## ScTiNi2P2 (space group P21/m)
r²SCAN results
rms Fermi velocity: 2.11 10⁵ m/s

## zinc-blende InP (space group F-43m)
r2SCAN+rVV10 results
larger of the average electron and hole effective masses: 0.47 mₑ

## alpha-SnTe
HSE06 results
calculated minimum vertical gap between the valence and conduction bands: 0.32 eV
observed: SnTe (NaCl type, Fm-3m): band gap 0.18 eV (300 K)

## ordered Na0.5Li0.5CuO2 (space group P-1)
r²SCAN results
ε_inf: 5.64
lowest optical phonon frequency: 117 1/cm
maximum zone-center phonon frequency with LO-TO splitting: 725 1/cm
ν(Li) for oscillation in unison with its own images: 274 1/cm

## Cr2AlC MAX phase (space group P63/mmc)
r²SCAN results
crystallographic density Dx: 5.27 g/cm^3
ΔE vs. competing phases: -14 meV/atom
cohesive energy per atom: 4.68 eV atom⁻¹
total DOS at the Fermi energy: 0.44 per eV per atom
observed: density 5.24 g/cm³ (theoretical (X-ray) density)

## NaSrSb (space group Pnma)
r2SCAN+rVV10 results
atomic volume: 31.6 Å³/atom

## Cs2SrTa2O7 (space group R-3m)
r2SCAN, averaged at 300 K results
direction-averaged hole mass: 7.00 mₑ

## Ba3ZnMoO7 (space group Cmcm)
r2SCAN with independent particles and HSE06's gap, where absorption reaches 1 per μm results
E(α = 1 μm⁻¹): 3.44 eV

## CsBr2F (space group P4/mmm)
HSE06 results
calculated energy gap: 3.07 eV

## Cs2PbSnF6 (space group R3)
r2SCAN+rVV10 results
magnetic moment: 0.00 μB per atom

## AuO (space group P42/mmc)
r²SCAN results
atomic volume: 15.1 Å³/atom

## Tl2BiClF4 (space group P4/mmm)
HSE06 results
calculated minimum vertical gap between the valence and conduction bands: 3.33 eV

## SrCd2As2 (space group P-3m1)
r²SCAN results
crystallographic density Dx: 5.93 g/cm^3
ΔE vs. competing phases: -92 meV/atom
cohesive energy per atom: 2.72 eV atom⁻¹

## Ag2SeO3 (space group P31m)
r2SCAN+rVV10 results
heat of formation: -0.44 eV atom⁻¹
observed: Ag2SeO3 (P21/c): formation enthalpy -365.2 kJ/mol (compiled table of standard thermodynamic values)

## Sr2FeO3 (space group Immm)
r²SCAN results
atomic volume: 14.9 Å³/atom

## KAuF6 (space group R-3)
DD-r2SCANH with spin-orbit coupling results
minimum direct energy gap less the fundamental gap with the dielectric-dependent hybrid DD-r²SCANH: 0.03 eV